First-principles data

HfZrNi2Au in Cmmm, no. 65, +2% biaxial strain in the (001) plane, other dimensions held; r2SCAN; nearest-neighbor distance averaged over all atoms: 2.612 angstrom; minimum first-shell coordination distance d_min of Hf: 2.627 angstrom; largest Hf–ligand distance in the first coordination shell: 2.681 angstrom
cubic SrSnO3 in Pm-3m, no. 221, -1.5% biaxial strain in the (111) plane; AM05; average volume per atom: 13 Å^3/atom; vs experimental value: unstrained SrSnO3 (Pnma): volume 13.07 Å³/atom (diffraction)
Ti4WCu3 in P4/mmm, no. 123; PBEsol; calculated Eg: 0.0 eV
YNiCu in Pmma, no. 51, -1% biaxial strain in the (100) plane; PBEsol; average volume per atom: 17 Å^3/atom
C3H5NO2 in P-1, no. 2; rVV10; average volume per atom: 8 Å^3/atom
α-SrSiO3 in C2/c, no. 15, -1.5% biaxial strain in the (010) plane; PBEsol (remark: doubtful); hole eff. mass (directional harmonic avg.): 4.259 mₑ
Cu2VGaO4 in P-6m2, no. 187, on the lattice of Cu2AlGaO4; PBEsol; magnetization M: 0.2 μB/atom
NbCoCu4 in F-43m, no. 216, on the lattice of NbIrCu4; PBEsol; calculated Eg: 0.0 eV